Calculations on Mo₄Se₅S₃ [Cm] with PET-MAD-S 1.6+D3(BJ) (machine-learned potential) yield a cell volume per atom of 20 Å^3/atom.
With MACE-MPA-0 (machine-learned potential), we obtain for SnGe₃Si₂N₈ [Pm] a cell volume per atom of 13 Å^3/atom.
With PBE+D3(BJ), we obtain for InTaCl8 [P2] (+0.75% biaxial strain in the (010) plane) a cell volume per atom of 28 Å^3/atom.
Calculations on MoSbI [P6̄m2] (at a pressure of 1.5 GPa) with rev-vdW-DF2 yield a cell volume per atom of 24 Å^3/atom.
Calculations on LiSbS2 [Pmmm] with PET-OMat-S (machine-learned potential) yield a cell volume per atom of 23 Å^3/atom.
Calculations on BaCa2Ti3O9 [Cmmm] with rigid-ion Morse (force field) yield a cell volume per atom of 12 Å^3/atom.
With optB88-vdW, we obtain for Al₂NP [P3m1] a cell volume per atom of 15 Å^3/atom.
With DFT (PBE), we obtain for WN [P6₃/mmc] a cell volume per atom of 10 Å^3/atom. Experimentally, WN (P-6m2) has a volume of 10.23 Å³/atom (diffraction).
With DFT (r2SCAN), we obtain for ZB GaAs a cell volume per atom of 23 Å^3/atom. Experiment gives GaAs (F-43m) a volume of 22.59 Å³/atom (diffraction).
With MACE-MPA-0 (machine-learned potential), we obtain for YScO₃ [P3m1] a cell volume per atom of 13 Å^3/atom.
Calculations on RuCuAl [F4̄3m] with DFT (PBEsol) yield a cell volume per atom of 15 Å^3/atom.
With DFT (PBE), we obtain for In₃GaP₄ [Cm] (ε_biax = -0.75% in the (001) plane) a cell volume per atom of 25 Å^3/atom.
With PET-MAD-S 1.6 (machine-learned potential), we obtain for InS [I4/mcm] a cell volume per atom of 26 Å^3/atom. As measured, InS (Pnnm) has a volume of 23.29 Å³/atom (diffraction).
Calculations on Ag2Cu3Cl4Br [R3m] with MACE-MPA-0 (machine-learned potential) yield a cell volume per atom of 23 Å^3/atom.
With DFT (r2SCAN), we obtain for SnSiGe [Cm] (+0.8% biaxial strain in the (100) plane) a cell volume per atom of 26 Å^3/atom.
Calculations on Zr₄GeO₁₀ [R3̄m] with rigid-ion Morse (force field) yield a cell volume per atom of 11 Å^3/atom.